orthorhombic HfPbO4 (Cmmm, orthorhombic) was studied in DD-PBE0, where its calculated band gap equals 2.69 eV. trigonal Zr3TaGa2C2 (P-3m1, trigonal) was studied in r²SCAN, where its electronic DOS in a window of about ±0.4 eV centered on the Fermi energy equals 0.317 states/eV per atom. trigonal ZnHfN2 (P3m1, trigonal) was studied in HSE06, where its lattice parameter a equals 3.249 Å, its unit cell dimension c equals 5.296 Å, its ρ equals 9.326 g/cm3 and its mean nearest-neighbour distance equals 2.034 Å. monoclinic YIn2AlN4 (C2/m, monoclinic) was studied in PET-OMat-S (machine-learned potential), where its arithmetic mean of the Voigt and Reuss shear moduli equals 87.49 GPa, its Young's modulus E in the Hill approximation equals 222.1 GPa, its polycrystalline Poisson's ratio ν (Hill average) equals 0.269, its longitudinal sound speed in the polycrystalline material equals 6.417 km/s, its speed of sound (shear waves, polycrystal) equals 3.607 km/s and its Debye temperature from elastic wave velocities equals 516.3 K. chalcopyrite CdSnAs2 (biaxial ε∥ = +1.5%, (110) plane) was studied in WC, where its energy difference ΔE with respect to the unstrained lattice equals 3.879 meV per atom and its average of the two in-plane principal stresses (tension taken as positive) equals 1.467 GPa. VWIr10 (Imm2) was studied in PET-OMat-S (machine-learned potential) (remark: without LO-TO splitting), where its top zone-centre optical mode equals 238 cm⁻¹. Within r2SCAN+D3(BJ), face-centered cubic Ar (1.5 GPa) (remark: doubtful) is found to have a directionally averaged hole effective mass (harmonic mean) of 1.938 mₑ. Within PET-OMat-S (machine-learned potential), BiNbO4 (Cmc21) is found to have an atomic volume of 14.7 Å3/atom. In the lab, BiNbO4 (P-1) shows a volume of 13.55 Å³/atom (diffraction). lithium niobate-type ZnGeO3 was studied in TPSSh, where its calculated band gap equals 2.96 eV. Within r²SCAN, B2 ScP is found to have an atomic volume of 17.6 Å3/atom. In the lab, ScP (Fm-3m) shows a volume of 18.74 Å³/atom (diffraction). Within GGA-PBEsol, LiTiRhSn (F-43m) is found to have an arithmetic mean of the Voigt and Reuss shear moduli of 66.26 GPa, a Young's modulus E in the Hill approximation of 171.6 GPa, an elastic constant C11 of 195.2 GPa, an elastic constant C12 of 112.0 GPa and an elastic constant C44 of 90.47 GPa. Within MACE-MPA-0 (machine-learned potential), Ca3NiMnO6 (R-3c) (remark: not the ground state) is found to have an atomic volume of 11.9 Å3/atom.